Calculated properties

## CuAl2S4 [Fd-3m]
r2SCAN meta-GGA results
calculated bandgap energy: 0.0 eV

## PaRu2Al [P4/mmm]
r2SCAN meta-GGA results
calculated bandgap energy: 0.0 eV

## CePd2In6Sn [I4/mmm]
r2SCAN+rVV10 results
calculated bandgap energy: 0.0 eV

## Zn5Te4Se [P3m1]
DD-RSH-CAM with spin-orbit coupling results
calculated bandgap energy: 1.6 eV

## NaIn(SeO4)2 [C2/m]
HSE06 hybrid DFT results
calculated bandgap energy: 4.5 eV

## Ca2Ge3O8 [C2/m]
HSE06 hybrid DFT results
calculated bandgap energy: 5.1 eV

## Al2SbAs [I-42d]
DD-r2SCANH with spin-orbit coupling results
calculated bandgap energy: 1.9 eV

## Ca2TaMoO6 [P2_1/m]
HSE06 hybrid DFT results
calculated bandgap energy: 2.2 eV

## Pt5Te4 [P2_1/c]
r2SCAN meta-GGA results
calculated bandgap energy: 0.0 eV

## ZnAlAsSe [R3m]
DD-r2SCANH with spin-orbit coupling results
calculated bandgap energy: 2.6 eV

## GaAlAsP [I2_12_12_1]
HSE06 hybrid DFT results
calculated bandgap energy: 2.2 eV

## ZnGa2GeN4 [Pmn2_1]
HSE06 hybrid DFT results
calculated bandgap energy: 3.2 eV
observed: ZnGa2GeN4 (alloy, P63mc): band gap = 3.02 eV

## Rb4SnCl6 [R-3c]
HSE06 hybrid DFT results
calculated bandgap energy: 4.5 eV

## SrTa2O6 [Pbam]
HSE06 hybrid DFT results
calculated bandgap energy: 4.7 eV
observed: SrTa2O6 (orthorhombic, Pnma): band gap = 4.4 eV

## RbCu2VS4 [Ama2]
DD-r2SCANH with spin-orbit coupling results
calculated bandgap energy: 2.5 eV
observed: band gap = 1.45 eV (optical measurement)

## TiNiSb [F-43m]
r2SCAN meta-GGA results
calculated bandgap energy: 0.0 eV